Calculated properties

compound & space group & system & theory & cell volume per atom [Å3/atom] & measured \\
\hline
CuAl2-type Ta2Ni & I4/mcm & - & r2SCAN & 15.5 & volume 15.55 Å³/atom (diffraction) \\
rhombohedral Li$_{2}$SbNbO$_{6}$ & R$\bar{3}$ & uniaxial [0001] strain of -0.75% & MACE-MPA-0 (machine-learned potential) & 11.0 & - \\